Computed values

Rb2TiCl4Br2 (I4/mmm, no. 139) was studied in AM05 (remark: doubtful: it includes the strain energy of another functional's geometry), where its E_form equals -1.68 eV/atom.
ordered Hg0.25Zn0.75Se0.25Te0.75 (R3m, no. 160) (in the unit cell of HgZn3STe3) was studied in evGW0@r2SCAN, where its computed direct band gap equals 0.874 eV.
Within rVV10, AgI (Cmme, no. 67) is found to have a crystal density of 5.643 g/cm3, a mean nearest-neighbour distance of 2.702 Å, a cell parameter a of 5.988 Å, a cell length b of 6.586 Å, a unit cell dimension c of 7.006 Å and an average of the 6 shortest interatomic distances from the Ag site of 2.996 Å. Measurements on AgI (phase not stated) find a density of 5.71 g/cm³ (298 K).
Cd5HgS6 (P31m, no. 157) (in the unit cell of Cd5HgSe6) was studied in HSE06, where its computed direct band gap equals 1.555 eV.
YSc2InN4 (P4/mmm) (+1% biaxial strain in the (001) plane) was studied in MACE-MPA-0 (machine-learned potential) (remark: without LO-TO splitting), where its highest Γ-point phonon frequency equals 490 cm-1.
Ta2NbRu (P4/mmm) (-1.5% biaxial strain in the (100) plane) was studied in r2SCAN, where its computed E_gap equals 0.00 eV.
Within PET-OMAD-S (machine-learned potential), Ti3Au (P4/mmm, no. 123) (biaxial ε_∥ = +2%, (001) plane) is found to have a lowest zone-centre optic mode frequency (negative when imaginary) of 97.99 cm-1.
Within PBEsol, Na2LiBi (P6_3/mmc, no. 194) is found to have a mean atomic volume of 26.9 A^3/atom.
M-type LuTaO4 was studied in r2SCAN+SOC, where its mean atomic volume equals 11.8 A^3/atom. Experimentally, LuTaO4 (P2/c) has a volume of 11.92 Å³/atom (diffraction).
Within BEEF-vdW, HfSnGe2O8 (I-4, no. 82) is found to have a mean atomic volume of 10.8 A^3/atom.
PtSe2I6 (P-1, no. 2) was studied in rev-vdW-DF2, where its lowest zone-centre optic mode frequency (negative when imaginary) equals 21.62 cm-1.
Within SevenNet-l3i5 (machine-learned potential), tetragonal Cu2HgI4 is found to have a highest Γ-point phonon frequency of the simulation cell of 132.0 cm-1.
Within PET-OMat-S (machine-learned potential), CoFe7 (Fm-3m) is found to have an incompressibility of 59 GPa.
Within r2SCAN+SOC, LuCuSi (P63mc) is found to have a density of states within about 0.2 eV of the Fermi energy of 0.183 states/eV per atom.
Ge4C (R3m, no. 160) (biaxial ε_∥ = +1%, (0001) plane) was studied in HSE12 (remark: doubtful), where its computed E_gap equals 0.20 eV.
ordered HfSSe0.5Te0.5 (P3m1, no. 156) was studied in rVV10, where its density of states within about 0.2 eV of the Fermi energy equals 0.229 states/eV per atom, its G_VRH equals 21.31 GPa, its Young's modulus E in the Hill approximation equals 53.11 GPa, its elastic stiffness coefficient c11 equals 105.5 GPa, its elastic stiffness coefficient c12 equals 22.31 GPa and its elastic stiffness coefficient c13 equals 12.72 GPa.
Within r2SCAN, Y2LuAlO (P4/mmm) (remark: doubtful: the cell and its end members may not have kept one structure) is found to have a mixing enthalpy with respect to Pm-3m Y3AlO and Pm-3m Lu3AlO of -0.121 meV/atom.
Within r2SCAN, K2TeBr4I2 (I4/m, no. 87) (in the unit cell of Rb2TeBr4I2) is found to have a lowest zone-centre optic mode frequency (negative when imaginary) of 15.89 cm-1, an orientationally averaged electronic relative permittivity ε_r,∞ of 3.890, a directionally averaged long-wavelength refractive index of 1.972 and a double refraction (n_e − n_o) of 0.168.
Within r2SCAN, MgO (P6_3/m, no. 176) is found to have a computed E_gap of 3.84 eV. Experiment gives MgO (Fm-3m) a band gap of 7.8 eV.
Within BEEF-vdW, Mo6CuAg (Pm-3) is found to have a density of states within about 0.2 eV of the Fermi energy of 0.873 states/eV per atom.
Y2PtTe (R3m, no. 160) was studied in PET-OMat-S (machine-learned potential), where its E_form equals -1.28 eV/atom.
Within SevenNet-l3i5 (machine-learned potential), BaPdSnSi2 (I4mm) is found to have an elastic stiffness coefficient c44 of 19.49 GPa, a ν_H of 0.361, a longitudinal acoustic velocity (polycrystalline average) of 3.806 km s⁻¹, a transverse elastic wave velocity in the polycrystal of 1.778 km s⁻¹ and a Debye temperature from elastic wave velocities of 209.9 K.
Within PBEsol, NbPt2Cu (Pmmm, no. 47) (in the unit cell of WPt2Cu) is found to have a lowest zone-centre optic mode frequency (negative when imaginary) of 102.3 cm-1.
C16 Zr2Ni (I4/mcm, no. 140) was studied in PET-OMat-S (machine-learned potential), where its mean atomic volume equals 18.5 A^3/atom. In the lab, it shows a volume of 18.32 Å³/atom (diffraction).
Within HSE06, Sc4As3Se (Cmmm, no. 65) is found to have a computed E_gap of 0.00 eV.
Within LMBJ, Au2SiS3 (Cmc21) is found to have an electron effective mass m* of 0.55 m₀.
ordered Si0.5Ge0.5 (P4_322, no. 95) was studied in WC, where its mean atomic volume equals 21.8 A^3/atom.
PtPbBiO6 (P312, no. 149) (biaxial ε_∥ = +1.2%, (0001) plane) was studied in HSE06, where its computed E_gap equals 0.00 eV.
Li2CdSnBr6 (R3, no. 146) (biaxial ε_∥ = -0.75%, (10-10) plane) was studied in HSE06, where its lowest zone-centre optic mode frequency (negative when imaginary) equals 47.43 cm-1.
Within r2SCAN+SOC, ordered W1.5Mo0.5Rh (Fmm2, no. 42) is found to have a density of states within about 0.2 eV of the Fermi energy of 0.901 states/eV per atom.
2H-VSe2 was studied in LDA, where its magnetic moment equals 0.21 μ_B/atom.
Cs2ThCl4IBr (Cm, no. 8) was studied in r2SCAN, where its computed E_gap equals 4.31 eV.